{"formula": "AlI3Na2", "sg": "Immm", "xc": "DFT-PBEsol", "remark": "doubtful: it relaxed to a cell whose proportions differ from the given one's by over 8%", "average high-frequency dielectric constant": 5.710, "long-wavelength refractive index n∞ averaged over polarisation directions": 2.390}
{"formula": "AuScSe2", "sg": "R3m", "xc": "DFT-r2SCAN", "remark": "doubtful", "average high-frequency dielectric constant": 11.28, "long-wavelength refractive index n∞ averaged over polarisation directions": 3.358}
{"formula": "NiAs-type magnesium sulphide", "sg": "P63/mmc", "xc": "DFT-r2SCAN", "average high-frequency dielectric constant": 4.932, "long-wavelength refractive index n∞ averaged over polarisation directions": 2.221, "signed birefringence (nε − nω)": 0.004, "expt.": "MgS (halite structure, Fm-3m): refractive index = 2.27 (at 589 nm); MgS (rock-salt, Fm-3m): electronic permittivity = 5.11"}
{"formula": "Br2Cl3IRb2S", "sg": "Fmm2", "case": "in the Cs2SICl3Br2 lattice", "xc": "DFT-r2SCAN", "average high-frequency dielectric constant": 3.772, "long-wavelength refractive index n∞ averaged over polarisation directions": 1.942}
{"formula": "Al2NbO8Ta", "sg": "Immm", "xc": "SG4", "average high-frequency dielectric constant": 4.928, "long-wavelength refractive index n∞ averaged over polarisation directions": 2.220}
{"formula": "zinc molybdate", "sg": "P21/c", "case": "biaxially strained by -0.5% in the (001) plane", "xc": "DFT-PBEsol", "remark": "doubtful: the cell may not be fully relaxed", "average high-frequency dielectric constant": 2.424}
{"formula": "AlGa2InP4", "sg": "Pmm2", "xc": "DFT-PBEsol", "average high-frequency dielectric constant": 10.21, "long-wavelength refractive index n∞ averaged over polarisation directions": 3.195}
{"formula": "Cd3Se4Zn", "sg": "R3m", "case": "in the Cd3ZnS4 lattice", "xc": "DFT-PBEsol", "remark": "doubtful", "average high-frequency dielectric constant": 7.666, "long-wavelength refractive index n∞ averaged over polarisation directions": 2.769}
{"formula": "CdPb3Se4", "sg": "C2/m", "case": "biaxially strained by -0.75% in the (010) plane", "xc": "DFT-PBEsol", "remark": "doubtful", "average high-frequency dielectric constant": 19.59, "long-wavelength refractive index n∞ averaged over polarisation directions": 4.426}
{"formula": "GeO8Si3", "sg": "P-4", "xc": "DFT-PBEsol", "average high-frequency dielectric constant": 2.381, "long-wavelength refractive index n∞ averaged over polarisation directions": 1.543, "signed birefringence (nε − nω)": 0.011}
{"formula": "HfTi2SiC4", "sg": "P3m1", "xc": "r²SCAN+D3(BJ)-ATM", "remark": "doubtful", "average high-frequency dielectric constant": 14.27, "long-wavelength refractive index n∞ averaged over polarisation directions": 3.778}
{"formula": "Pb2HfZrO6", "sg": "P1", "xc": "DFT (LDA)", "remark": "doubtful: the cells may differ in a second way, such as a distortion that only some of them made, so their differences needn't come from the stated change", "average high-frequency dielectric constant": 6.022}
{"formula": "cadmium pyroantimonate", "sg": "Fd-3m", "xc": "DFT-PBEsol", "remark": "doubtful", "average high-frequency dielectric constant": 4.884, "long-wavelength refractive index n∞ averaged over polarisation directions": 2.210}
{"formula": "NaCd2GaSe4", "sg": "I-4", "xc": "DFT-PBEsol", "remark": "doubtful", "average high-frequency dielectric constant": 6.712, "long-wavelength refractive index n∞ averaged over polarisation directions": 2.591}
{"formula": "zinc-blende cadmium telluride", "sg": "F-43m", "case": "ε_[110] = +3%, uniaxial", "xc": "DFT-PBEsol", "remark": "doubtful", "average high-frequency dielectric constant": 9.162, "average lattice thermal conductivity at room temperature [W/(m·K)]": 6.287, "mean phonon thermal conductivity κph at room temperature, excluding phonon-isotope scattering [W/(m·K)]": 6.421, "long-wavelength refractive index n∞ averaged over polarisation directions": 3.027, "expt.": "CdTe (F-43m): electronic permittivity = 7.3 (single crystal, 293 K, polished on pitch, infrared reflectivity); unstrained CdTe (F-43m): thermal conductivity = 7.5 W/(m K) (300 K); unstrained CdTe (zincblende, F-43m): refractive index = 2.84 (single crystal, at 1000 nm)"}
{"formula": "Hf2O6Ti", "sg": "P-31m", "xc": "DFT-r2SCAN", "average high-frequency dielectric constant": 5.655, "long-wavelength refractive index n∞ averaged over polarisation directions": 2.378, "signed birefringence (nε − nω)": -0.090}
{"formula": "quicklime", "sg": "F-43m", "xc": "DFT-PBEsol", "average high-frequency dielectric constant": 3.338, "long-wavelength refractive index n∞ averaged over polarisation directions": 1.827, "signed birefringence (nε − nω)": 0.000, "expt.": "CaO (Fm-3m): refractive index = 1.838 (free lime in clinker); CaO (rocksalt, Fm-3m): electronic permittivity = 3.33"}
{"formula": "wurtzite BeO", "sg": "P63mc", "xc": "DFT (LDA)", "average high-frequency dielectric constant": 3.116, "long-wavelength refractive index n∞ averaged over polarisation directions": 1.765, "signed birefringence (nε − nω)": 0.018, "expt.": "electronic permittivity = 2.9 (square of refractive index), refractive index = 1.73 (wurtzite, at 589 nm, 293 K), size of the birefringence = 0.014 (single crystal)"}
{"formula": "Rb2LuInI6", "sg": "Fm-3m", "xc": "HLE16", "average high-frequency dielectric constant": 3.137, "long-wavelength refractive index n∞ averaged over polarisation directions": 1.771, "signed birefringence (nε − nω)": 0.000}
{"formula": "F5H3Sr4", "sg": "P-43m", "xc": "EV93", "average high-frequency dielectric constant": 2.487, "long-wavelength refractive index n∞ averaged over polarisation directions": 1.577, "signed birefringence (nε − nω)": 0.000}
{"formula": "AsBa4Br2Rh", "sg": "P2/m", "xc": "r²SCAN+D3(BJ)", "average high-frequency dielectric constant": 6.480, "long-wavelength refractive index n∞ averaged over polarisation directions": 2.546}
{"formula": "NO5V", "sg": "P4/nmm", "xc": "DFT-r2SCAN", "average high-frequency dielectric constant": 4.645, "long-wavelength refractive index n∞ averaged over polarisation directions": 2.155}
{"formula": "CuFSrTe", "sg": "P4/nmm", "xc": "DFT-PBEsol", "average high-frequency dielectric constant": 6.931, "long-wavelength refractive index n∞ averaged over polarisation directions": 2.633}
{"formula": "AgAsF6Rb2", "sg": "Fm-3m", "xc": "DFT (LDA)", "average high-frequency dielectric constant": 3.144, "long-wavelength refractive index n∞ averaged over polarisation directions": 1.773, "signed birefringence (nε − nω)": 0.000}
{"formula": "gallium vanadate", "sg": "Fd-3m", "xc": "AM05", "average high-frequency dielectric constant": 4.665, "long-wavelength refractive index n∞ averaged over polarisation directions": 2.160, "signed birefringence (nε − nω)": 0.000}
{"formula": "In2P2S2Se3Te3", "sg": "P1", "xc": "r²SCAN+D4", "remark": "doubtful", "average high-frequency dielectric constant": 7.062, "long-wavelength refractive index n∞ averaged over polarisation directions": 2.657}
{"formula": "lead tetrafluoride", "sg": "I41/amd", "xc": "EV93", "average high-frequency dielectric constant": 3.113, "long-wavelength refractive index n∞ averaged over polarisation directions": 1.764}
{"formula": "LiBC4As4", "sg": "P-43m", "xc": "DFT-r2SCAN", "average high-frequency dielectric constant": 3.240, "long-wavelength refractive index n∞ averaged over polarisation directions": 1.800, "signed birefringence (nε − nω)": 0.000}
{"formula": "Bi3O12Sb3W", "sg": "R3", "xc": "r²SCAN+D3(BJ)", "average high-frequency dielectric constant": 5.578, "long-wavelength refractive index n∞ averaged over polarisation directions": 2.362, "signed birefringence (nε − nω)": 0.061}
{"formula": "Ca2O5Zn3", "sg": "R3m", "xc": "DFT-PBEsol", "remark": "doubtful", "average high-frequency dielectric constant": 4.402, "long-wavelength refractive index n∞ averaged over polarisation directions": 2.098}
{"formula": "AsCaCdH", "sg": "P63mc", "case": "uniaxial strain ∥ [11-20]: +1.5%, transverse dimensions constant", "xc": "DFT-PBEsol", "remark": "doubtful", "average high-frequency dielectric constant": 9.713, "long-wavelength refractive index n∞ averaged over polarisation directions": 3.117}
{"formula": "CsHO", "sg": "Cmc21", "xc": "DFT (LDA)", "average high-frequency dielectric constant": 2.989, "long-wavelength refractive index n∞ averaged over polarisation directions": 1.729}